Simulation summary

At the r2SCAN+rVV10 level, Br$_{6}$Cs$_{2}$EuLi [Fm$\bar{3}$m] shows a largest spin moment within a sphere of 6.25 μB.
According to r2SCAN+rVV10, Bi$_{2}$CaMn$_{2}$ [P$\bar{3}$m1] has a largest spin moment within a sphere of 4.31 μB. Experimentally, Bi2CaMn2 (P-3m1) has an ordered moment of 3.85 μB (trigonal CaAl2Si2-type, for Mn, neutron diffraction).
At the r2SCAN+U level, CeCoO$_{3}$ [Cmcm] shows a largest spin moment within a sphere of 2.55 μB and a best other order less best altermagnet of -1.1 meV per magnetic atom.
At the r²SCAN level, CoFeTaZn [F$\bar{4}$3m] shows a largest spin moment within a sphere of 1.99 μB.
According to r2SCAN+U, CrF$_{4}$Ga [C2/c] has a largest spin moment within a sphere of 2.40 μB, a mean spin splitting in the top 1 eV of filled states of 0.078 eV, a mean spin splitting in the bottom 1 eV of empty states of 0.039 eV and a best other order less best altermagnet of -0.1 meV per magnetic atom.
At the r²SCAN level, Fe$_{6}$Ge$_{4}$Zr [R$\bar{3}$m] shows a largest spin moment within a sphere of 2.72 μB and a best other order less best altermagnet of -305 meV per magnetic atom.
According to r²SCAN, Co$_{2}$Ga$_{4}$NiY [R$\bar{3}$m] has a largest spin moment within a sphere of 1.26 μB.
According to r²SCAN, GdS$_{3}$Y [Pnma] has a largest spin moment within a sphere of 6.97 μB and a best other order less best altermagnet of -0.1 meV per magnetic atom.
At the r²SCAN level, Pt$_{3}$Pu$_{5}$ [P6$_{3}$/mcm] shows a largest spin moment within a sphere of 5.06 μB and a best other order less best altermagnet of -91 meV per magnetic atom.
At the r2SCAN+U level, AgCl$_{4}$LiMn [Imma] shows a largest spin moment within a sphere of 4.49 μB and a best other order less best altermagnet of -2.0 meV per magnetic atom.
According to r2SCAN+U, BaGdFe2O5 [Pmma] has a largest spin moment within a sphere of 6.89 μB and a best other order less best altermagnet of -71 meV per magnetic atom.
At the r²SCAN level, Co$_{2}$GaMo [P4/mmm] shows a largest spin moment within a sphere of 1.31 μB.
According to r2SCAN+U, Ga$_{2}$MgMnO$_{6}$ [R3] has a largest spin moment within a sphere of 2.65 μB.
At the r2SCAN+U level, iron pyroborate [P1] shows a largest spin moment within a sphere of 3.45 μB.
According to r²SCAN, AuCoHf4 [No. 123] has a largest spin moment within a sphere of 1.39 μB.
According to r2SCAN+rVV10, P$_{2}$SeY$_{4}$ [R$\bar{3}$m] has a largest spin moment within a sphere of 0.10 μB.